Calculated properties

Task: estimate the hybrid DFT (HSE06) result for BaSrS2O8 (R-3).
Answer: elastic-constant Debye temperature T_D 315.6 K

Task: estimate the HSEsol result for Ga3NPSb (P3m1) (remark: without LO-TO splitting).
Answer: ω_max(Γ) 600 cm-1

Task: estimate the PET-OMat-S (machine-learned potential) result for Sc3Ru2Si (P4/mmm).
Answer: mean atomic volume 17 A^3/atom

Task: estimate the PET-MAD-S 1.6 (machine-learned potential) result for Zn3HgS3Te (Pmm2).
Answer: lowest zone-center optical phonon frequency (negative if imaginary) 21.30 cm-1

Task: estimate the HSE06+BSE result for NaLiSe (P4/nmm).
Answer: real part of the complex refractive index at 589 nm with excitonic effects 2.460

Task: estimate the DFT (PBEsol) result for CaV2Ga4 (I4/mmm).
Answer: intrinsic resistivity at 300 K 37 μΩ cm

Q: What does DFT (PBEsol) give for Pb4CdSTe4 (R-3m) (+3% uniaxial strain along [1-100], other dimensions held)?
A: The total energy per atom referenced to zero strain is 5.921 meV/atom and the longitudinal stress in uniaxial tension (+) or compression (−) is 1.966 GPa.

Task: estimate the optPBE-vdW result for SrRh2Sn2 (Fmmm).
Answer: mean atomic volume 23 A^3/atom

Q: What does DFT-LDA give for PtAu (P63/mmc)?
A: The density of electronic states g(E) within roughly 0.2 eV on either side of the Fermi level is 0.590 states/eV per atom and the average v_F is 6.283 10⁵ m/s.

Task: estimate the SevenNet-l3i5+D3(BJ) (machine-learned potential) result for AlGaO3 (Cmc21).
Answer: mean atomic volume 10 A^3/atom

Q: What does Stillinger-Weber (force field) give for cinnabar-phase CdTe (+0.5% uniaxial strain along [1-100])?
A: The mean atomic volume is 33 A^3/atom.
Measurements on unstrained CdTe (F-43m) find a volume of 34.01 Å³/atom (diffraction).

Q: What does DFT (r2SCAN) give for In3Sc2Au2Zn (P-4m2) (on the lattice of Mg3Sc2Au2Zn)?
A: The density of electronic states g(E) within roughly 0.2 eV on either side of the Fermi level is 0.453 states/eV per atom.

Q: What does MACE-MPA-0 (machine-learned potential) give for ScZrSnN (P63mc) (remark: without LO-TO splitting)?
A: The ω_max(Γ) is 428 cm-1.

Task: estimate the PET-OMAD-S (machine-learned potential) result for Tl2SBr6 (Fm-3m).
Answer: mean atomic volume 28 A^3/atom

Q: What does PET-OMAD-S (machine-learned potential) give for Ge2Si3C3 (P3m1)?
A: The lowest zone-center optical phonon frequency (negative if imaginary) is 98.45 cm-1.

Q: What does WC give for Zr2TiC3 (I4/mmm)?
A: The density of electronic states g(E) within roughly 0.2 eV on either side of the Fermi level is 0.138 states/eV per atom.

Q: What does DFT (r2SCAN) give for beta-RbSiH3?
A: The incompressibility is 12 GPa.

Q: What does DFT (PBEsol) give for P2Te2SeS (P-1)?
A: The directionally averaged hole effective mass (harmonic mean) is 0.232 mₑ.

Q: What does PBE0 give for MgGeN2 (P3m1) (-2% uniaxial strain along [0001])?
A: The calculated lowest direct band-gap energy E_dir is 2.184 eV.
In experiments on MgGeN2 (Pna21), the band gap is 4.28 eV (film, optical transmittance).

Q: What does PET-OMat-S (machine-learned potential) give for KSrSCl (R3m)?
A: The lowest zone-center optical phonon frequency (negative if imaginary) is 91.87 cm-1, the κ_l,avg (300 K) is 2.044 W m⁻¹ K⁻¹, the κ_L (⊥ c, 300 K) is 2.535 W m⁻¹ K⁻¹, the phonon thermal conductivity along the c-axis at 300 K is 1.064 W m⁻¹ K⁻¹ and the average lattice thermal conductivity of the isotopically pure crystal at 300 K is 2.060 W m⁻¹ K⁻¹.

Q: What does rev-vdW-DF2 give for Ti2IrSi3 (P4/mmm)?
A: The mean atomic volume is 14 A^3/atom.

Task: estimate the MACE-MPA-0 (machine-learned potential) result for RbAlIn2I6 (R3).
Answer: mean atomic volume 47 A^3/atom

Q: What does DFT (PBEsol) give for CaHgIn2F10 (P-1)?
A: The incompressibility is 28 GPa.

Task: estimate the DFT-LDA result for Na2SnCl4F2 (C2/m) (remark: doubtful: it includes the strain energy of another functional's geometry).
Answer: ΔH_mix relative to Na2SnF6 (P-31m) and Na2SnCl6 (P-31m) 10.27 meV/atom